the (010) titanium dioxide-II surface in Pbcn (slab thickness = 11.0 Å) was studied in PBEsol, where its avg. NN distance rNN equals 1.844 Å, its separation of the film's two opposite outermost atomic planes equals 9.795 Å and its minimum interatomic distance equals 1.799 Å. Within r2SCAN, a neutral V_{Ti} center (site 1 of 2) in ordered Zr₀.₄Ti₀.₆N in R-3m (40-site supercell) is found to have a N(E) within ~0.4 eV of EF of 0.349 states/eV per atom. The (11-20) surface of CdZnSeTe in R3m (6.4 Å film) was studied in HSE06, where its ionization energy equals 5.9 eV. Within PBE, the (010) MnNiP surface in Pnma (slab thickness = 6.9 Å) is found to have a total magnetic moment per atom of 1.0 μ_B/atom. Within HSE06, a 2D sheet of scandium(III) telluride in R-3m (thickness of 3 layers) is found to have a theoretical min. direct gap of 1.829 eV. Within PBE, the (100) LuTiO₃Cl surface in C2/m (slab thickness = 9.5 Å) is found to have an E_surf of 0.9 J/m^2. Within PBE, lithium oxide in Fm-3m is found to have a V/N of 8 Å³ per atom. Experimentally, it has a volume of 8.18 Å³/atom (diffraction). Within PBE+D3(BJ), a sheet of CeZrO2S2 in R3m (1 layer) (remark: doubtful) is found to have an electron affinity of 5.9 eV. the (100) Ni₂PI surface in Pmn2₁ (slab thickness = 5.2 Å) was studied in r²SCAN+rVV10, where its work function φ equals 5.4 eV. The (100) surface of AlGaAs2 in P-4m2 (6.1 Å film) was studied in PBE, where its avg. NN distance rNN equals 2.478 Å, its separation of the film's two opposite outermost atomic planes equals 4.553 Å and its minimum interatomic distance equals 2.453 Å. Within PBE, the (010) orthorhombic lanthanum tantalate surface (slab thickness = 22.5 Å) is found to have an ionization energy of 6.1 eV. Within PBEsol, LaPtGe in I41md (remark: doubtful: it includes the strain energy of another functional's geometry) is found to have a ΔEf of -1.1 eV per atom. Within PBE, the (010) dimolybdenum carbide surface in Pbcn (slab thickness = 6.1 Å) is found to have an E_surf of 3.0 J/m^2. A neutral V_{Bi} center (site 6 of 6) in Bi₆Te₅Se in P3m1 (36-site supercell) was studied in PBE+D3(BJ) (remark: doubtful: the moment doesn't fit the electron count, so bands are partly filled on this k-mesh), where its net spin magnetic moment per cell equals 0.875 Bohr magnetons and its highest spin magnetic moment among all atomic sites equals 0.080 Bohr magnetons. A neutral V_{Ti} center in WTiC₂ in P-6m2 (32-site supercell) was studied in r²SCAN+SOC, where its N(E) within ~0.4 eV of EF equals 0.318 states/eV per atom. Within LDA, the (110) surface of zinc-blende CdS in F-43m (18.5 Å film) is found to have an E_surf of 0.6 J/m^2.